Computed values

In experiments on LuTaO4 (P2/c) at ambient pressure, the volume is 11.92 Å³/atom (diffraction). DFT-PBEsol gives LuTaO4 (space group P-4m2) (at 3 GPa) (remark: doubtful) an average volume per atom of 10.7 Å³/atom. PET-OMat-S (machine-learned potential) gives ZrNbTi₂Si₄ (space group Pmm2, orthorhombic) (pressurized to 10 GPa) an average volume per atom of 14.9 Å³/atom.